Task: estimate the GGA-PBEsol result for In2AsP (P-4m2) (-2.4% biaxial strain in the (001) plane).
Answer: length of lattice vector a 4.128 angstrom, lattice parameter c 6.135 angstrom, density 5.329 g/cm³, ⟨dNN⟩ 2.557 angstrom, distance from indium to the closest atom in its first coordination shell 2.542 angstrom and maximum distance from In to its first-shell neighbors 2.601 angstrom

Experiment gives unstrained SiO2 (P42/mnm) an optical gap of 8.75 eV (single crystal, 290 K, optical absorption threshold).
Q: What does HSE06@PBE give for high quartz (SiO₂) (+3% shear strain between [11-20] and [1-100])?
A: The calculated smallest valence-to-conduction band gap at the same k-point is 7.547 eV.

Q: What does HSE06@PBE give for AlBN₂ (R3m) (+0.5% uniaxial strain along [0001])?
A: The calculated smallest valence-to-conduction band gap at the same k-point is 5.345 eV.

Task: estimate the PW91 result for PtNiAgCu₅ (Pmm2) (+1.5% uniaxial strain along [001], other dimensions held).
Answer: DOS near EF (about ±0.2 eV) 0.464 states/eV per atom